First-principles data

PBEsol predicts that L12 Co3Ti [Pm-3m, cubic] has an a-axis lattice constant of 3.556 Å, a density ρ of 8.299 g cm⁻³ and a mean NN distance of 2.514 Å. Experiment gives Co3Ti (Pm-3m) a = 3.614 Å (diffraction).
LDA (VWN) gives a 2D sheet of Bi2S3 (bismuth trisulfide) a hole conductivity effective mass (directional harmonic mean) of 1.468 m0.